PBEsol gives EuMn₄P₄Sc (space group P2/m) (ε_[010] = +0.8%, uniaxial) a net magnetic moment of 1.41 μB per atom.
When Cu2O (Pn-3m) is measured, the volume is 12.96 Å³/atom (diffraction). PBEsol predicts that Cu2O (space group Pn-3m) has a volume of 12.5 Å³ per atom.
PBEsol gives AuIn₄Ni₇ (space group P-6m2) (at a pressure of 8 GPa) a change in volume of -4.556 %.
LDA predicts that Pb4SeTe3 (space group R-3m) (+1.2% biaxial strain in the (0001) plane) has a strain normal to the (0001) plane of -1.339 %.
r²SCAN predicts that KAsTe2 (space group P4/mbm) has a volume of 33.5 Å³ per atom.
PBE predicts that CGe₃ (space group P3m1) has a formation energy of 0.57 eV per atom.
SCAN predicts that hcp Al (space group P63/mmc) has a density of states within about 0.2 eV of the Fermi level of 0.409 states/eV per atom and a mean Fermi velocity of 15.22 10⁵ m/s.
PBEsol predicts that SbTeV₂ (space group P-6m2) (remark: not the ground state) has a net magnetic moment of 0.83 μB per atom.